According to r²SCAN, NbBr5 (P-1) has a heat of formation of -1.04 eV atom⁻¹. In experiments on NbBr5 (monoclinic), the formation enthalpy is -556 kJ/mol (298 K).
At the revPBE level, Ti2AlN (P63/mmc) shows a polycrystalline shear modulus G of 115 GPa, an isotropic Young's modulus of 275 GPa, a polycrystalline Poisson's ratio ν of 0.194, an elastic constant C11 of 301 GPa, an elastic constant C12 of 64.5 GPa and an elastic constant C13 of 85.4 GPa. When Ti2AlN (P63/mmc) is measured, the shear modulus is 124 GPa (MAX phase, hexagonal), the Young's modulus is 277 GPa (ultrasonic pulse echo) and the Poisson's ratio is 0.18 (MAX phase, hexagonal).
At the r²SCAN level, monoclinic CuMnO2 shows a Mn spin moment of 3.26 μB. As measured, it has an ordered moment of 3.03 μB (for Mn, 4 K, neutron powder diffraction).
According to vdW-DF2, SbO2 (Pna21) has a lattice parameter along the a axis of 5.676 Å, a b-axis lattice constant of 4.998 Å and a cell parameter along the c axis of 12.170 Å. Experimentally, it has a = 5.436, b = 4.81, c = 11.76 Å (diffraction, on the paper's own axes).
At the HSEsol level, wolframite-type MgWO4 (P2/c, monoclinic) (remark: the highest polar mode's) shows a frequency of the q = 0 transverse optical mode of 908 cm^-1.
According to revTPSS, orthorhombic NiSi (Pnma, orthorhombic) has a polycrystalline shear modulus G of 83.8 GPa, an isotropic Young's modulus of 219 GPa, a polycrystalline Poisson's ratio ν of 0.309, an elastic constant C11 of 298 GPa, an elastic constant C12 of 192 GPa and an elastic constant C13 of 104 GPa. In the lab, NiSi (Pnma) shows a Young's modulus of 132 GPa (average for polycrystalline thin film).
At the r²SCAN level, Ca2MgSi2O7 (P-421m) shows a volume per atom of 12.7 Å^3/atom. In experiments on it, the volume is 12.82 Å³/atom (348 K, diffraction).
At the HSE06+D3 level, alpha-Sc shows an elastic constant C33 of 156 GPa, an elastic constant C44 of 44.0 GPa and an elastic constant C66 of 38.4 GPa. When Sc (P63/mmc) is measured, the C33 is 107 GPa (single crystal), the C44 is 27.7 GPa (single crystal) and the C66 is 26.8 GPa (hcp, single crystal, 298 K).
According to revPBE+D3, C15 ZrZn2 (Fd-3m) has a Zr spin moment of 0.54 μB.
According to r²SCAN-L, L12 PdAu3 (Pm-3m, cubic) has a heat of formation of -0.08 eV atom⁻¹. As measured, PdAu3 (alloy, Fm-3m) has a formation enthalpy of -32 kJ/mol (298 K, direct reaction calorimetry).
According to mBJ, BaMn2As2 (I4/mmm, tetragonal) (at the r2SCAN geometry) has a theoretical E_gap of 0.63 eV. Experimentally, it has a band gap of 0.86 eV (single crystal, infrared transmission).
At the r²SCAN+U+rVV10 with independent particles and r²SCAN+U+rVV10's gap level, CdCl2-type NiI2 (R-3m) (on the r2SCAN+U+rVV10 structure) shows an ε_inf of 6.34.
According to RPBE, KTP-type RbTiO(PO4) has an incompressibility of 67 GPa.
At the r²SCANh level, elpasolite Cs2AgBiBr6 shows a heat of formation of -1.33 eV atom⁻¹.
According to HSE06+D3, C15 LaRu2 has a magnetic moment of 0.00 Bohr magnetons per atom.
According to SCAN, Na2CdGe2Se6 (Cc, monoclinic) has a volume per atom of 27.6 Å^3/atom. Experiment gives Na2CdGe2Se6 (Cc) a volume of 27.11 Å³/atom (296 K, diffraction).